HfTiN2 (P4/mmm) was studied in PBE, where its volume equals 10.7 Å³/atom.
SnGe7 (P-43m) was studied in PBE, where its volume equals 25.4 Å³/atom.
Ge3HfO8 (C2/m) was studied in SevenNet-l3i5+D3(BJ) (machine-learned potential), where its volume equals 10.3 Å³/atom.
Within PBEsol, BaSrZr2O6 (P4/mmm) is found to have a volume of 14.3 Å³/atom.
Within rev-vdW-DF2, GaAs (gallium arsenide) (P63/mmc) (at a pressure of 1.5 GPa) is found to have a volume of 23.9 Å³/atom. Experimentally, GaAs (F-43m) at ambient pressure has a volume of 22.59 Å³/atom (diffraction).
Within PBEsol, TaNbO5 (P2/m) (biaxially strained by +0.75% in the (001) plane) is found to have a volume of 13.9 Å³/atom.
Within MACE-MPA-0 (machine-learned potential), Ni4AgCuSn2 (R-3m) (biaxially strained by -0.75% in the (10-10) plane) is found to have a volume of 14.0 Å³/atom.
SrCaRu2O6 (I-42m) was studied in r2SCAN, where its volume equals 11.8 Å³/atom.
Within AM05, LuYO3 (P3m1) (uniaxially strained by -1% along [11-20]) is found to have a volume of 12.7 Å³/atom.
Within PBE+D3(BJ), CdHgI4 (P-4m2) is found to have a volume of 40.3 Å³/atom.
TiMoN2 (P3m1) was studied in PBEsol, where its volume equals 9.6 Å³/atom.
SnGeSeTe (Amm2) (-0.75% biaxial strain in the (001) plane) was studied in PBE, where its volume equals 28.3 Å³/atom.